Benchmark for NH4OCN (P4/nmm)

Density. Experiment gives 1.342 g/cm³ (293 K) and 1.34 g/cm³. Calculations give 1.46 g/cm³ with r²SCAN+D3(BJ) and 1.45 g/cm³ with r²SCAN+rVV10.

Lattice constant c. In the lab it is 5.551 Å. Calculations give 5.542 Å with r²SCAN+D3(BJ).

Formation energy. Measurements give -72.75 kcal/mol, or -0.3943 eV/atom (formation enthalpy, single crystal, 298 K). Calculations give -0.524 eV/atom with r²SCAN+rVV10.